Computed values

Q: What does DFT-PBEsol give for AsLi₅O [F4̄3m, #216] (remark: without LO-TO splitting)?
A: The top optical phonon is 862 cm⁻¹.

Task: estimate the r2SCAN+rVV10 result for 1T-hafnium diselenide ((0001) biaxial strain, ε = -1.5%) (remark: without LO-TO splitting).
Answer: top optical phonon 230 cm⁻¹

Q: What does Stillinger-Weber (force field) give for ordered CdS₀.₅Se₀.₅ [P4̄m2, #115] ((001) biaxial strain, ε = +1.5%) (remark: without LO-TO splitting)?
A: The top optical phonon is 366 cm⁻¹.

Task: estimate the MEAM (force field) result for CoNiAl2 [P4/mmm] (at 16 GPa) (remark: doubtful: it relaxed to a cell whose proportions differ from the given one's by over 8%; without LO-TO splitting).
Answer: top optical phonon 497 cm⁻¹

Q: What does MACE-MPA-0+D3(BJ) (machine-learned potential) give for α-magnesium chloride (+2.4% (0001) biaxial strain, out-of-plane dimension fixed) (remark: without LO-TO splitting)?
A: The top optical phonon is 308 cm⁻¹.

Q: What does non-SCC DFTB+LJ (tight binding) give for a free-standing 2D crystal of boron nitride (uniaxial ε = +1.2% along the shortest lattice translation) (remark: without LO-TO splitting)?
A: The top optical phonon is 1406 cm⁻¹.

Q: What does DFT-PBEsol give for HfO₈TiZr₂ [I4̄2m, #121] ((001) biaxial strain, ε = +2.25%) (remark: without LO-TO splitting)?
A: The top optical phonon is 704 cm⁻¹.

Q: What does SevenNet-l3i5+D3(BJ) (machine-learned potential) give for Al₂LaO₆Sc [I4̄2m, #121] (remark: without LO-TO splitting)?
A: The top optical phonon is 740 cm⁻¹.

Task: estimate the GFN1-xTB (tight binding) result for 4H-germanium ((0001) biaxial strain, ε = -1.5%) (remark: without LO-TO splitting).
Answer: top optical phonon 242 cm⁻¹
As measured, unstrained Ge (diamond cubic, Fd-3m) has a highest zone-centre phonon of 300.5 cm⁻¹ (300 K, micro-Raman spectroscopy).

Task: estimate the PET-OMat-S (machine-learned potential) result for HfMoO₅ [C2/m, #12] (remark: without LO-TO splitting).
Answer: top optical phonon 908 cm⁻¹

Task: estimate the PET-MAD-S 1.6 (machine-learned potential) result for AlAsGa₄N₆ [P3m1, #156] (remark: without LO-TO splitting).
Answer: top optical phonon 720 cm⁻¹

Q: What does DFT (LDA) give for MgHgSeTe [Pmm2] (remark: without LO-TO splitting)?
A: The top optical phonon is 285 cm⁻¹.

Q: What does DFT-PBE give for HfGe2SiO8 [Pmmm] (remark: without LO-TO splitting)?
A: The top optical phonon is 857 cm⁻¹.

Q: What does MACE-MPA-0 (machine-learned potential) give for NaCl-type tin antimonide (remark: without LO-TO splitting)?
A: The top optical phonon is 55 cm⁻¹.

Task: estimate the Stillinger-Weber (force field) result for a sheet of W2SeTe3 (+0.75% uniaxial strain in its plane, at right angles to a shortest lattice vector) (remark: without LO-TO splitting).
Answer: top optical phonon 322 cm⁻¹

Q: What does Tersoff (force field) give for ordered Ge₀.₃₇₅Si₀.₆₂₅ [Pmm2, #25] (remark: without LO-TO splitting)?
A: The top optical phonon is 510 cm⁻¹.

Task: estimate the PET-OMat-S (machine-learned potential) result for HfN₆Si₄Zr [P3m1, #156] (remark: without LO-TO splitting).
Answer: top optical phonon 857 cm⁻¹

Task: estimate the DFT-PBE result for As₂Ga₃InSb₂ [Cmm2, #35] ((001) biaxial strain, ε = +1%) (remark: without LO-TO splitting).
Answer: top optical phonon 216 cm⁻¹

Task: estimate the DFT-PBEsol result for a free-standing 2D crystal of cadmium chloride (remark: without LO-TO splitting).
Answer: top optical phonon 245 cm⁻¹

Task: estimate the AM05 result for RePtSb [F-43m] (remark: without LO-TO splitting).
Answer: top optical phonon 160 cm⁻¹

Q: What does PET-OMat-S (machine-learned potential) give for NaNi₂ [Fd3̄m, #227] (remark: without LO-TO splitting)?
A: The top optical phonon is 293 cm⁻¹.

Q: What does DFT-PBEsol give for HfSiSe [P4/nmm] (remark: without LO-TO splitting)?
A: The top optical phonon is 336 cm⁻¹.

Q: What does DFT-r2SCAN give for a sheet of ZrTe2I2 (remark: without LO-TO splitting)?
A: The top optical phonon is 235 cm⁻¹.

Q: What does DFT-PBE give for B2 AlPt ((001) biaxial strain, ε = -0.75%) (remark: without LO-TO splitting)?
A: The top optical phonon is 214 cm⁻¹.